tetragonal Ba1 Ni2 Sb2 in P4/nmm, No. 129 was studied in DFT-r2SCAN, where its net spin moment equals 0.00 μ_B/atom.
hexagonal Ba2 Cu3 Pd1 in P6/mmm, No. 191 was studied in DFT-r2SCAN, where its bulk modulus B_0 equals 48 GPa.
cubic Ir1 K2 O6 Th1 in Fm-3m, No. 225 was studied in DFT-r2SCAN, where its theoretical density equals 6.67 g/cm³ and its E_coh equals 5.31 eV per atom.
orthorhombic Cr2 Ga1 O8 Ta1 in Cmmm, No. 65 was studied in DFT-r2SCAN, where its highest magnetic moment on any atom equals 1.83 μ_B, its saturation magnetisation μ_0M_s equals 0.38 T, its magnitude of the spin polarization at the Fermi level equals 100 % and its magnetic energy difference ΔE = E_other − E_FM (lowest-energy other order) equals 20 meV per magnetic atom.
Within r²SCAN+U+rVV10, orthorhombic Br1 Co1 I1 in I2_12_12_1, No. 24 is found to have a formation energy of -0.45 eV per atom.
orthorhombic Cu2 O3 Sr1 in Cmmm, No. 65 was studied in DFT-r2SCAN, where its calculated minimum direct band gap equals 1.22 eV.
Within r²SCAN+U, monoclinic Cr1 Cs1 I6 Mn1 in C2, No. 5 is found to have an average volume per atom of 41.3 Å^3/atom.
tetragonal Cu1 Ge1 Mn1 in P4/nmm, No. 129 was studied in DFT-r2SCAN, where its theoretical density equals 7.33 g/cm³, its E_coh equals 3.79 eV per atom and its D(E_F) equals 0.306 per eV per atom.
NaLi2SrH6 in Fm-3m was studied in DFT-r2SCAN, where its average volume per atom equals 10.4 Å^3/atom.
Sr2LaBiO6 in P21 was studied in DFT-PBE, where its formation energy equals -2.35 eV per atom.
Within DFT-r2SCAN, tetragonal Co2 Fe1 Ni1 Se4 in I-4, No. 82 is found to have a net spin moment of 0.00 μ_B/atom.
trigonal Sn7 Ti10 in P-31m, No. 162 was studied in DFT-r2SCAN, where its average volume per atom equals 19.1 Å^3/atom.
orthorhombic Cl3 H3 N1 P1 in Pmn2_1, No. 31 was studied in r²SCAN+rVV10, where its calculated E_g equals 3.51 eV.
Na4LiIBr4 in Cmc21 was studied in DFT-PBE, where its average volume per atom equals 28.9 Å^3/atom.
Ca2CrVO6 in P21/c was studied in r²SCAN+U, where its calculated E_g equals 0.98 eV.
orthorhombic Br2 Cu1 F1 H1 in Pnma, No. 62 was studied in DFT-PBEsol, where its formation energy equals -0.72 eV per atom.
orthorhombic B2 Cr3 Mn1 in Fmm2, No. 42 was studied in DFT-r2SCAN, where its theoretical density equals 6.90 g/cm³, its energy relative to the most stable decomposition products equals 64 meV/atom, its E_coh equals 4.58 eV per atom and its D(E_F) equals 0.58 per eV per atom.
Within r²SCAN+rVV10, tetragonal K1 Li1 Se2 Zn1 in I-4m2, No. 119 is found to have an average volume per atom of 22.7 Å^3/atom.
Within DFT-r2SCAN, orthorhombic B2 Mn9 Pt8 in Cmmm, No. 65 is found to have a highest magnetic moment on any atom of 4.06 μ_B, a saturation magnetisation μ_0M_s of 0.00 T, a magnitude of the spin polarization at the Fermi level of 0.0 % and a magnetic energy difference ΔE = E_other − E_FM (lowest-energy other order) of -77 meV per magnetic atom.
tetragonal B1 Ta1 in I4_1/amd, No. 141 was studied in DFT-PBE, where its formation energy equals -0.80 eV per atom.
Within DFT-r2SCAN, monoclinic B1 Na3 S3 in C2/c, No. 15 is found to have a formation energy of -1.13 eV per atom.
Within r²SCAN+D4, triclinic Br6 Ir4 Se3 in P1, No. 1 is found to have a calculated E_g of 1.11 eV.
triclinic Na1 O4 Pt2 in P-1, No. 2 was studied in r²SCAN+rVV10, where its highest magnetic moment on any atom equals 0.45 μ_B, its saturation magnetisation μ_0M_s equals 0.00 T and its magnetic energy difference ΔE = E_other − E_FM (lowest-energy other order) equals -4 meV per magnetic atom.
Within DFT-r2SCAN, tetragonal Hf1 Mo1 Sn4 in I4/mcm, No. 140 is found to have a bulk modulus B_0 of 106 GPa.
Within DFT-r2SCAN, tetragonal Hg1 K2 Te4 in I-42d, No. 122 is found to have an average volume per atom of 39.6 Å^3/atom.
monoclinic Hg3 Se1 Te2 in C2, No. 5 was studied in r²SCAN+rVV10, where its average volume per atom equals 29.4 Å^3/atom.
Within r²SCAN+rVV10, tetragonal F4 Pb1 Ra1 in P4/nmm, No. 129 is found to have a formation energy of -3.34 eV per atom.
tetragonal Mg1 O6 Ru2 in P4_2/mnm, No. 136 (pH: 7) was studied in a Pourbaix diagram (r²SCAN, with tabulated energies of ions and oxides), where its aqueous decomposition free energy ΔG_pbx at 1.23 V and pH 7 equals 0.03 eV per atom, its fraction of non-O, non-H atoms dissolved or released as gas at pH 7 and 1.23 V equals 33 % and its Pilling–Bedworth ratio for the O-containing solids formed at pH 7 and 1.23 V equals 0.7.
orthorhombic Bi2 Cd1 Ra2 in Ibam, No. 72 was studied in r²SCAN+rVV10, where its net spin moment equals 0.00 μ_B/atom.
Within DFT-r2SCAN, monoclinic Be2 F6 Na1 Rb1 in C2/m, No. 12 is found to have a theoretical density of 2.78 g/cm³, an energy relative to the most stable decomposition products of 29 meV/atom and an E_coh of 4.80 eV per atom.
Within DFT-r2SCAN, KMnF3 in I4/mcm is found to have a theoretical density of 3.45 g/cm³, an energy relative to the most stable decomposition products of -23 meV/atom and an E_coh of 4.34 eV per atom. Experimentally, KMnF3 (perovskite, Pm-3m) has a density of 3.409 g/cm³ (single crystal, 298 K, X-ray density).
monoclinic Cs2 F1 Fe1 O5 S1 in P2_1/m, No. 11 was studied in r²SCAN+U, where its theoretical density equals 4.16 g/cm³ and its energy relative to the most stable decomposition products equals 73 meV/atom.